At the HSE06 level, hexagonal lanthanum triiodide (P6_3/m, hexagonal) shows a computed smallest direct gap of 3.29 eV.

At the HSE06 level, orthorhombic YAcO2Cl2 (Pmc2_1, orthorhombic) shows a computed smallest direct gap of 6.38 eV.

According to HSE06, 2H-BaNiO3 (P63/mmc) has a computed smallest direct gap of 3.25 eV.

According to HSE06, trigonal Bi4SnTe7 (P-3m1, trigonal) has a computed smallest direct gap of 0.81 eV.

At the HSE06 level, orthorhombic Ba5Bi2O9(O2) (Amm2, orthorhombic) shows a computed smallest direct gap of 2.74 eV.

At the HSE06 level, wurtzite-derived Zn2SbN3 (Cmc21) shows a computed smallest direct gap of 1.61 eV, a calculated density of 6.30 g/cm3 and an E_hull (compound itself excluded from the hull) of 165 meV per atom. Experimentally, Zn2SbN3 (alloy, P63mc) has a band gap of 1.55 eV (film, 4.25 K, near-band-edge photoluminescence).

According to HSE06, rhombohedral ordered RbI0.5Br0.5 (R-3m, rhombohedral) has a computed smallest direct gap of 4.88 eV.

According to HSE06, CdWCl6 (P-6m2) has a computed smallest direct gap of 1.81 eV.

At the r2SCAN level, orthorhombic Na5Mn5P4N (Pmmn, orthorhombic) shows a computed smallest direct gap of 0.79 eV.

According to HSE06, tetragonal BaPb3Cl4F4 (P4mm, tetragonal) has a computed smallest direct gap of 4.89 eV, a calculated density of 6.32 g/cm3 and an E_hull (compound itself excluded from the hull) of 9 meV per atom.

At the HSE06 level, rhombohedral LiBaP7 (R3m, rhombohedral) shows a computed smallest direct gap of 2.19 eV.

According to r2SCAN, tetragonal NH4NiBr3 (I4/mcm, tetragonal) has a computed smallest direct gap of 1.22 eV.

According to HSE06, trigonal rubidium hexafluorohafnate(IV) (P-3m1, trigonal) has a computed smallest direct gap of 9.55 eV.

At the HSE06 level, Tl3BSe3 (P21/m) shows a computed smallest direct gap of 1.53 eV.

At the HSE06 level, orthorhombic SrCaSn (Pnma, orthorhombic) shows a computed smallest direct gap of 0.67 eV.

At the HSE06 level, triclinic bismuth trichloride (P-1, triclinic) shows a computed smallest direct gap of 4.34 eV.